First-principles data

With r²SCAN, we obtain for CoMn3ThB in P6/mmm a magnetic moment per atom of 1.64 μB/atom.
Calculations on AlCoFe3Ti3 in R3m with HSE yield a computed E_g (direct) of 0.64 eV.
With r²SCAN, we obtain for UTaTe8 in P4/mcc a ρ of 7.38 g cm⁻³, a ΔE vs. competing phases of 51 meV per atom, a cohesive energy of 3.59 eV per atom and a DOS at the Fermi level of 0.42 per eV per atom.
Calculations on CoNa2O3 in Cc with r²SCAN yield a maximum local magnetic moment of 2.81 Bohr magnetons, a volume magnetization μ_0M of 0.00 T and a lowest energy among non-FM spin configurations, referenced to FM of -207 meV per magnetic atom.
Calculations on Al2BeLi in Cmcm with r²SCAN yield an incompressibility of 65 GPa.
With r²SCAN, we obtain for Nb2AgLaO7 in I-4m2 a ρ of 5.58 g cm⁻³, a ΔE vs. competing phases of 55 meV per atom and a cohesive energy of 6.34 eV per atom.
Calculations on RuMn2Si in F-43m with r²SCAN yield a maximum local magnetic moment of 3.38 Bohr magnetons, a volume magnetization μ_0M of 0.00 T, a modulus of the electron spin polarization P(E_F) of 0.0 % and a lowest energy among non-FM spin configurations, referenced to FM of -168 meV per magnetic atom.
With r2SCAN+U, we obtain for ZnCoSe2O6 in P21 a maximum local magnetic moment of 2.50 Bohr magnetons, a volume magnetization μ_0M of 0.00 T and a lowest energy among non-FM spin configurations, referenced to FM of -10 meV per magnetic atom.
With GGA-PBE, we obtain for Ni12GeSi6 in R-3m a ρ of 6.58 g cm⁻³, a ΔE vs. competing phases of 197 meV per atom, a cohesive energy of 4.96 eV per atom and a DOS at the Fermi level of 0.31 per eV per atom.
With r²SCAN, we obtain for SnRh4Mn2Ge in P4/nmm a magnetic moment per atom of 1.25 μB/atom.
Calculations on CuLu3SiS7 in P63 with GGA-PBEsol yield an E_form of -1.51 eV per atom.
Calculations on ThSi2-type BaGe2 in I41/amd (compare: structure) with RPBE yield a volume V from the Hammer–Hansen–Nørskov functional (RPBE) of 29.84 Å³ per atom and an energy of formation E_f at the RPBE level of -0.488 eV per atom. As measured, BaGe2 (I41/amd) has a volume of 27.76 Å³/atom (diffraction).
With r2SCAN+rVV10, we obtain for Rb3Cr2H9 in R3m a magnetic moment per atom of 0.00 μB/atom.
Calculations on ZnAu2Y2 in Immm with r²SCAN yield a ρ of 9.54 g cm⁻³, a ΔE vs. competing phases of 108 meV per atom, a cohesive energy of 4.04 eV per atom and a DOS at the Fermi level of 0.80 per eV per atom.
Calculations on SnUP2 in P4/nmm with GGA-PBE yield an E_form of -0.38 eV per atom.
With r2SCAN+rVV10, we obtain for SiAs2 in P3 a volume per atom of 22.5 Å³ per atom. As measured, SiAs2 (Pa-3) has a volume of 18.21 Å³/atom (diffraction).
With GGA-PBE, we obtain for DyWB3 in P21/m an E_form of -0.59 eV per atom.
Calculations on alpha-Pd3Nb with GGA-PBE yield a magnetic moment per atom of 0.00 μB/atom.
With PBEsol+DMFT at 600 K, paramagnetic, we obtain for Na3CrO4 in I-42m (double counting: following, kelvin: 600) an E_g (DMFT, paramagnetic) of 0.0 eV, a m*/m_band (DMFT) of 2.1, a γ_DMFT per f.u. of 62.6 mJ/(mol K²), a largest long-lived local moment along one axis in paramagnetic DMFT of 0.9 Bohr magnetons and a maximum instantaneous local moment along a single axis (DMFT) of 1.77 Bohr magnetons.
With r2SCAN+rVV10, we obtain for CuLaOTe in P4/nmm a magnetic moment per atom of 0.00 μB/atom.
Calculations on TaLuPbSrO6 in R3 with HSE yield a computed E_g (direct) of 4.35 eV.
Calculations on Al5CoSc in P4/mmm with r²SCAN yield an incompressibility of 109 GPa.
With r²SCAN, we obtain for ZnLaCsTe3 in Cmcm a magnetic moment per atom of 0.00 μB/atom.
With r2SCANh, we obtain for AlZn2CuSe4 in I-42m an E_form of -0.86 eV per atom.
With r²SCAN, we obtain for SrGeOsO5 in C2/c a volume per atom of 13.0 Å³ per atom.
With r²SCAN, we obtain for Mn3ReTi2 in P63/mmc an E_form of -0.20 eV per atom.
With r²SCAN, we obtain for ordered Rb0.5Li2.5As in R-3m an incompressibility of 27 GPa.
Calculations on calcite CaCO3 with GGA-PBE yield a ρ of 2.62 g cm⁻³, a ΔE vs. competing phases of -230 meV per atom and a cohesive energy of 6.10 eV per atom. In the lab, CaCO3 (R-3c) shows a density of 2.712 g/cm³ (calcite, 298 K, X-ray density) and a cohesive energy of 2849.3 kJ/mol (298.15 K, enthalpy of atomisation at 298 K).
With HSE, we obtain for Ti3ScN5 in Cm a computed E_g (direct) of 2.60 eV.
With HSE, we obtain for AuAg2Cs3P2 in C2/m an E_form of -0.42 eV per atom.
Calculations on MgSeO4 in Cmcm with DD-r2SCANH with spin-orbit coupling yield a computed band-gap energy of 7.61 eV.
With r²SCAN, we obtain for WMo5BC3 in Amm2 an incompressibility of 323 GPa.